DFT results

- Al3PSb2 [I-4m2], +0.5% biaxial strain in the (110) plane: GGA-PBEsol theoretical VBM–CBM gap 0.74 eV
- CaAg<sub>4</sub>P<sub>2</sub> [Cmmm, #65], under biaxial strain of -0.8% in the (001) plane: r²SCAN lowest zone-centre optic mode frequency (negative when imaginary) 74.50 cm^-1
- ScHf<sub>4</sub>Ti [Amm2, #38]: GGA-PBEsol cell volume per atom 20.9 Å³/atom
- Cu<sub>2</sub>PtAl<sub>3</sub> [Cmmm, #65]: PET-OMat-S (machine-learned potential) (remark: without LO-TO splitting) highest-frequency Γ mode without LO–TO splitting 351 cm^-1
- K2ZrBr5I [I4mm]: TASK (remark: doubtful) average electron effective mass 2.37 m0
- alpha-GaN, -2.4% uniaxial deformation along [1-100]: GGA-PBEsol lowest zone-centre optic mode frequency (negative when imaginary) 133.7 cm^-1, average lattice thermal conductivity at 300 K 231.6 W/(m·K), 300 K lattice thermal conductivity (LTC) transverse to the c axis 233.7 W/(m·K), lattice thermal conductivity in the c direction at 300 K 227.4 W/(m·K), κ<sub>l</sub>,avg (300 K, no isotope scattering) 312.2 W/(m·K); vs measured: GaN (P63mc): thermal conductivity = 2 W/(cm K), or 200 W/(m K) (single crystal, 1e+18 carriers per cm³, in the basal plane, 298 K, n-type, laser flash); unstrained GaN (P63mc): thermal conductivity = 200 W/(m K) (along c); unstrained GaN (wurtzite, P63mc): thermal conductivity = 2 W/(cm K)
- Y<sub>2</sub>HfTiN<sub>2</sub>O<sub>4</sub> [C2, #5]: optB88-vdW+U (remark: doubtful: the cell and its end members may not have kept one structure) YTiNO<sub>2</sub>–YHfNO<sub>2</sub> mixing energy (I212121 endmembers as reference) 3.899 meV atom⁻¹
- ScCu<sub>2</sub>O<sub>4</sub> [I4<sub>1</sub>/a, #88]: HISS cell volume per atom 9.8 Å³/atom
- NiO [R-3m, #166], -1% uniaxial deformation along [1-100]: HSE cell volume per atom 9.1 Å³/atom; vs measured: unstrained NiO (Fm-3m): volume = 9.12 Å³/atom (diffraction)
- GaAlN<sub>2</sub> [Pmc2<sub>1</sub>, #26]: HLE17 theoretical VBM–CBM gap 3.57 eV
- BeCd2STe2 [I-4m2]: HSE06@PBE theoretical minimum direct band gap 1.733 eV
- NaSr<sub>2</sub>LaSe<sub>4</sub> [P2/m, #10], under biaxial strain of -0.5% in the (001) plane: r²SCAN cell volume per atom 29.4 Å³/atom